Computed values

Compound & Space group & Case & Theory & Remark & Result & experiment \\
\hline
TiSiO4 & #187 & [11-20] axis strained uniaxially by +1% & PBE & - & strain-induced change in total energy 0.465 meV atom⁻¹; uniaxial stress (tension positive) 0.772 GPa & - \\
BaCr2Fe2O7 & #155 & - & r2SCAN & - & maximum local spin moment 3.870 μ_B & - \\
Sc3GaN4 & #6 & - & PBE & - & mean Sc-site bond distance (CN = 4) 2.151 Å & - \\
HfZrN2Br2 & - & free-standing 2D crystal, uniaxial strain of +3% in the sheet plane, transverse to the shortest primitive vector & PBE & - & average electron effective mass 0.60 m₀ & - \\
GaP & - & - & PBE & - & arithmetic mean of the Voigt and Reuss shear moduli 51.20 GPa; Young's modulus E in the Hill approximation 125.6 GPa; elastic tensor component C11 125.0 GPa; elastic tensor component C12 52.34 GPa; elastic tensor component C44 64.43 GPa & shear modulus 56.5 GPa, Young's modulus 139 GPa (polycrystal, 298 K), C11 141.2 GPa (cubic ZnS structure), C12 63.98 GPa (single crystal, 300 K), C44 71.6 GPa (zincblende) \\
Fe2Pt3Ni3 & P4mm & - & EAM (force field) & - & elastic tensor component C44 97.19 GPa & - \\
BaSrHf2O6 & #123 & at 3 gigapascals & r2SCAN & doubtful & directionally averaged hole effective mass (harmonic mean) 1.244 m₀ & - \\
AlAsS4 & #65 & with the lattice vectors of AlVS4 & PBE & - & density of states within about 0.2 eV of the Fermi energy 0.504 states/eV per atom & - \\